Q: What does HSEsol give for cubic spinel CdCr2O4 (remark: the highest polar mode's)?
A: The TO phonon wavenumber at the Brillouin zone centre is 620 cm⁻¹.

Q: What does r2SCAN give for Na2MnGe2Se6 (No. 140)?
A: The volume is 26.9 Å^3/atom.
Measurements on it find a volume of 26.19 Å³/atom (153 K, diffraction).